Simulation summary

1. HfSSe (P3m1), Ga substituting for Hf, under +1% of biaxial strain in the (0001) plane, 25% Ga: PBE+D3(BJ) lattice constant a 3.692 Å, lattice constant c 5.803 Å, mean distance from the doped site to its 6 nearest neighbours 2.584 Å, change in volume per atom -1.663 %
2. Sb2S3 (R-3m), Bi substituting for S (6-fold site), under +1.5% of biaxial strain in the (0001) plane, 1 in 21: PBE+D3(BJ) lattice constant a 3.938 Å, lattice constant c 26.98 Å, mean distance from the doped site to its 6 nearest neighbours 3.015 Å, change in volume per atom 0.806 %
3. Cu6Sr2P5 (I4/mmm): r2SCAN lattice constant a 4.093 Å, lattice constant c 24.53 Å; vs measured: a = 4.116, c = 24.649 Å (293 K, diffraction)
4. ordered PtSSe0.5Te0.5 (Pm), Br replacing Se, 1-in-4 replacement: PBE+D3(BJ) lattice constant a 4.760 Å, lattice constant b 3.759 Å, lattice constant c 6.526 Å, mean distance from the doped site to its 3 nearest neighbours 2.614 Å, change in volume per atom 1.129 %
5. rock-salt TiC (Fm-3m): PBE lattice constant a 4.334 Å, density 4.885 g/cm³, mean distance to the nearest neighbour 2.167 Å, shortest distance between two atoms 2.167 Å; vs measured: a = 4.328 Å (B1 (NaCl), MC_x), density = 4.9 g/cm³ (fibre)
6. C14 Laves phase Co2Ta, Fe replacing Co (site 2 of 2), 12.5% Fe-doped: PBEsol lattice constant a 4.705 Å, lattice constant c 7.642 Å, mean distance from the doped site to its 6 nearest neighbours 2.344 Å, change in volume per atom 0.253 %
7. AuInSeTe (R3m), Cd substituting for In, 1 in 7: PBE lattice constant a 4.513 Å, lattice constant c 21.84 Å, mean distance from the doped site to its 4 nearest neighbours 2.831 Å, change in volume per atom -0.905 %
8. ZnGaInO4 (R3m), Ge replacing Ga, 1-in-4 replacement: PBEsol lattice constant a 3.337 Å, lattice constant c 25.80 Å, mean distance from the doped site to its 5 nearest neighbours 1.881 Å, change in volume per atom 1.181 %
9. Ge2SiN4 (Pm): PBEsol lattice constant a 7.934 Å, lattice constant b 3.038 Å, lattice constant c 7.949 Å
10. ordered SrHf0.5Ti0.5O3 (I4/m), N replacing O (6-fold site), 16.7% N-doped: PBEsol lattice constant a 5.608 Å, lattice constant c 8.177 Å, mean distance from the doped site to its 2 nearest neighbours 2.059 Å, change in volume per atom 1.952 %
11. InSc4YN6 (Cm): r2SCAN lattice constant a 16.82 Å, lattice constant b 3.257 Å, lattice constant c 5.638 Å
12. Nb3S2O2 (Pm): PBE lattice constant a 8.974 Å, lattice constant b 3.164 Å, lattice constant c 9.113 Å, density 5.259 g/cm³, mean distance to the nearest neighbour 2.241 Å, β of the conventional cell 113.8 °